{"formula": "Mo₂GaC", "sg": "R3m", "xc": "DFT (r2SCAN)", "volume [A^3/atom]": 13.2}
{"formula": "orthorhombic AgCNS", "sg": "Pnnm", "case": "-1% uniaxial strain along [001]", "xc": "hybrid DFT (HSE06)", "theoretical Eg [eV]": 3.59, "measured": "AgCNS (C2/c): band gap 3.4 eV (powder, nanostructure, diffuse reflectance)"}
{"formula": "MgZnSe₂", "sg": "Cm", "xc": "WC", "theoretical Eg [eV]": 1.49}
{"formula": "C₃H₂₀N₄O₁₀", "sg": "Fmm2", "case": "at 3 GPa", "xc": "rVV10", "frequency of the lowest Γ-point optical mode (negative values denote imaginary frequencies) [cm⁻¹]": 62.49}